DFT results

[DFT-LDA] CuRhS4Si (#74), substitutional Pb on the Rh site (Pb_Rh), 1 in 4: computed largest spacing between adjacent energy levels near the Fermi level = 0.359 eV, computed HOMO-LUMO gap = 0.000 eV
[HSE] AgAlTe2 (I-42d), Ti substituting for Al, 1 in 8: computed largest spacing between adjacent energy levels near the Fermi level = 1.827 eV, computed HOMO-LUMO gap = 1.827 eV, total spin magnetic moment of the cell = 1 μB, highest spin moment of any atom = 0.926 μB; vs observed: undoped AgAlTe2 (I-42d): band gap 2.27 eV (300 K, room-temperature measurement quoted from Tell et al.)
[HSE06+D3(BJ)] 3R-molybdenum disulfide (#160): computed largest spacing between adjacent energy levels near the Fermi level = 1.396 eV, computed HOMO-LUMO gap = 1.396 eV
[WC] Li12Nb4O13P (#1) (remark: doubtful): computed largest spacing between adjacent energy levels near the Fermi level = 0.901 eV
[HSE] HHoO (#216): computed largest spacing between adjacent energy levels near the Fermi level = 4.886 eV, computed HOMO-LUMO gap = 4.886 eV, highest spin moment of any atom = 3.954 μB
[r²SCAN] zinc blende cadmium sulfide, substitutional Gd on the Cd site (Gd_Cd), 1 in 16: computed largest spacing between adjacent energy levels near the Fermi level = 1.633 eV, computed HOMO-LUMO gap = 0.000 eV; vs observed: undoped CdS (sphalerite, F-43m): band gap 2.4 eV
[r2SCANh] ramsdellite titanium dioxide (#62), substitutional Cr on the Ti site (Cr_Ti), 1 in 8: computed largest spacing between adjacent energy levels near the Fermi level = 2.000 eV, computed HOMO-LUMO gap = 2.000 eV, total spin magnetic moment of the cell = 2 μB, highest spin moment of any atom = 1.772 μB; vs observed: undoped TiO2 (phase not stated): band gap 3.2 eV
[GW (G0W0@HSE06)] CaSnO3 (R-3): computed largest spacing between adjacent energy levels near the Fermi level = 5.654 eV, computed HOMO-LUMO gap = 5.654 eV; vs observed: band gap 4.4 eV (powder, optical absorption)
[DD-PBE0] scandium(III) sulfide (Sc2S3) (#148): computed largest spacing between adjacent energy levels near the Fermi level = 2.284 eV, computed HOMO-LUMO gap = 2.284 eV; vs observed: Sc2S3 (Fddd): band gap 2.8 eV
[r²SCAN] Se2Te4W3 (#187): computed largest spacing between adjacent energy levels near the Fermi level = 0.450 eV, computed HOMO-LUMO gap = 0.450 eV
[GGA-PBEsol] AlN6Sc3Y2 (#5): computed largest spacing between adjacent energy levels near the Fermi level = 0.227 eV, computed HOMO-LUMO gap = 0.227 eV
[GGA-PBEsol] LuO12Sr5 (#1), middle pair: computed largest spacing between adjacent energy levels near the Fermi level = 2.617 eV, computed HOMO-LUMO gap = 2.617 eV